In experiments on LiZnN (F-43m), the band gap is 1.91 eV (at an unstated temperature). At the r²SCAN level, lithium zinc nitride (LiZnN) [P63/mmc] shows a computed energy band gap of 0.86 eV.

At the GGA-PBE level, MgMnNiGa intermetallic [F-43m] shows a maximum atomic magnetic moment μ_max of 3.47 μ_B, a net magnetization of 0.79 T, a magnitude of the spin polarization at the Fermi level of 36 % and an energy gain of the FM state over the most stable alternative spin configuration of 61 meV per magnetic atom.

At the r²SCAN level, SrPtGe [Pnma] (no spin) shows a mass density of 9.12 g/cm^3, a cohesive energy Ec of 4.64 eV/atom and a D(EF) of 0.49 per eV per atom.

According to r²SCAN, clinopyroxene Ge2NaO6Sc has a mass density of 4.13 g/cm^3 and a cohesive energy Ec of 5.42 eV/atom.

At the r2SCANh level, francium indium selenide (FrInSe2) [C2/c] shows a formation enthalpy of -1.12 eV/atom.

Experiment gives CdTe (F-43m) a band gap of 1.45 eV (cubic). According to DD-r2SCANH with spin-orbit coupling, cubic CdTe has a computed energy band gap of 1.59 eV.

As measured, OsSi2 (Cmce) has a formation enthalpy of -24.6 kcal/mol (298 K). At the r²SCAN level, osmium silicide (OsSi2) [C2/m] shows a formation enthalpy of -0.41 eV/atom.

At the r²SCAN level, C4INdSe [P-3m1] shows a formation enthalpy of -0.83 eV/atom.

According to r2SCAN+U, lithium manganese chromium oxide (LiMn4CrO8) [Cm] has a formation enthalpy of -2.12 eV/atom.

According to r2SCAN+U, V3Re2F15 [C2] has a mass density of 4.34 g/cm^3 and a decomposition energy (negative if stable) of 75 meV/atom.

According to HSE, Sr2Ge5S12 [P1] has a computed energy band gap of 2.36 eV.

At the HSE level, sodium tantalum selenide (NaTaSe2) [P63/mmc] shows a computed energy band gap of 0.95 eV.

At the HSEsol level, silver magnesium aluminum sulfide (Ag3Mg8Al3S14) [P21] shows a formation enthalpy of -1.29 eV/atom.

According to r²SCAN, RuIrZn2 intermetallic [P4/mmm] has a mean atomic volume of 13.9 Å³ per atom.

According to the Bethe-Salpeter equation (on r2SCAN's bands), alpha-Li3N (gap: HSE06) has a BSE-calculated electron–hole binding energy of the lowest-lying spin-singlet exciton of 0.175 eV, an energy offset ΔE of the lowest optically bright exciton from the lowest singlet state of 0.000 meV, a total oscillator strength density of the lowest-lying bright exciton of 0.63 per nm³ and a lowest bright exciton oscillator strength for optimally polarised light of 0.9 per nm³.

According to HSE, LaAsTe [Pnma] has a computed minimum vertical gap between the valence and conduction bands of 0.48 eV.